Simulation summary

At the r²SCAN+rVV10 level, Au1 S2 Sc1 (#166) shows a ΔHf of -1.38 eV/atom.

According to r2SCAN, a (102)-oriented surface of Ac1 Al1 Co1 La1 O6 (#131) (no spin) (remark: may be polar) has a surface formation energy of 2.73 J m⁻².

At the r²SCAN+rVV10 level, Ba2FeS4 (P21/m) shows a bulk modulus B of 37 GPa.

According to r2SCAN, Na3Si2B6 (P-3m1) has a bulk modulus B of 70 GPa.

According to r2SCAN, Ge10 Ho3 Ir4 Sr2 (#127) (face: (0 0 1), rich: Ge) has a (001) surface energy γ for the lowest-energy termination at the germanium-rich limit of 0.86 J m⁻² and a work function of the most stable (001) termination in the Ge-rich limit of 3.04 eV.

At the DD-r²SCANH level, 27H-silicon carbide (#156) shows a computed Eg of 2.34 eV. Experiment gives SiC (phase not stated) a band gap of 2.3 eV (298 K, one of two polymorphs).

According to HSEsol, Fe1 Gd1 Mg11 O36 Si11 (#6) has a computed Eg of 3.37 eV.

According to HSE06, V2O5 (C2/m) has a computed Eg of 3.63 eV. In the lab, V2O5 (Pmmn) shows a band gap of 2.34 eV.

According to r2SCAN, Lu3Y4Pd4 (P4/mbm) (remark: the magnetic order is undecided) has a net magnetization of 0.23 μB per atom.

At the r2SCAN level, Co6 Hf4 Sc3 (#83) shows a density ρ of 9.41 g cm⁻³, an energy above the convex hull of competing phases of 58 meV/atom, a cohesive energy Ec of 5.38 eV/atom and an electronic density of states at the Fermi level N(EF) of 0.41 per eV per atom.

According to r²SCAN+U, Ba1 F5 La1 (#15) has a net magnetization of 0.00 μB per atom.

According to r²SCAN+rVV10, a (22-1)-oriented surface of Mg3 Se2 Te1 (#9) has a surface formation energy of 0.69 J m⁻².

According to r2SCAN, 5H-barium iridate (#12) has a density ρ of 9.07 g cm⁻³, an energy above the convex hull of competing phases of 33 meV/atom, a cohesive energy Ec of 5.33 eV/atom and an electronic density of states at the Fermi level N(EF) of 0.37 per eV per atom. Measurements on it find a density of 9.08 g/cm³ (5H, crystallographic density).

According to r²SCAN+rVV10, a (211)-oriented surface of B4 La1 Re1 (#55) has a surface formation energy of 2.34 J m⁻².

At the HSE06 level, Be3 Mg1 Te4 (#31) shows a ΔHf of -0.59 eV/atom.

At the r2SCAN level, a (311)-oriented surface of zinc thioaluminate (#227) shows a surface formation energy of 0.69 J m⁻².

According to r2SCAN, Rh1 Sr1 (#141) has a bulk modulus B of 50 GPa.

At the r2SCAN level, a (001)-oriented surface of Cu3 Li1 (#59) shows an E_vac − EF of 3.59 eV.

According to r2SCAN, N1 Na5 O3 Si1 (#11) has a ΔHf of -1.60 eV/atom.

According to r2SCAN, Ti4AgGa7Al4 (P4/mmm) has a net magnetization of 0.00 μB per atom.

According to r²SCAN+U, α-caesium molybdate has a V/N of 23.2 Å^3/atom. As measured, Cs2MoO4 (Pnma) has a volume of 23.15 Å³/atom (diffraction).

According to r²SCAN+U, Bi1 Cs1 O6 W1 (#74) has a weight fraction released as O₂ in the first step of 2.6 %.

According to r2SCAN, Al3 Ir1 Nb2 (#194) has a ΔHf of -0.70 eV/atom.

At the r²SCAN+rVV10 level, O4 Ti1 V1 (#25) (remark: the magnetic order is undecided) shows a highest magnetic moment on any atom of 0.84 Bohr magnetons, a magnetic polarization J of 0.18 T, a Fermi-level spin polarization magnitude of 100 % and an energy of the lowest non-ferromagnetic order relative to the ferromagnetic state of 0.0 meV per magnetic atom.

According to r2SCAN, I1 Mn1 Pd4 (#139) (remark: the magnetic order is undecided) has a highest magnetic moment on any atom of 4.13 Bohr magnetons, a magnetic polarization J of 0.51 T, a Fermi-level spin polarization magnitude of 27 % and an energy of the lowest non-ferromagnetic order relative to the ferromagnetic state of 2 meV per magnetic atom.

At the r2SCAN level, C3 Pb1 Ti4 (#166) shows a V/N of 12.8 Å^3/atom.

According to r2SCAN, K1 Nb1 O2 (#194) has a density ρ of 5.39 g cm⁻³, an energy above the convex hull of competing phases of 20 meV/atom and a cohesive energy Ec of 5.57 eV/atom.

According to r2SCAN, Mo4NiPt3 (Pmmn) has a V/N of 14.6 Å^3/atom.

At the r2SCAN level, C3 Cs1 N3 Ru1 (#225) (no spin) shows a V/N of 17.5 Å^3/atom.

According to r2SCAN, the (010) surface of Hf3TiN2 (Amm2) has an E_vac − EF of 3.61 eV.

According to r2SCAN, F5 Li1 Tl4 (#87) has a V/N of 18.2 Å^3/atom.

According to r²SCAN+rVV10, Cs2Hf2Te5 (C2/m) has a net magnetization of 0.00 μB per atom.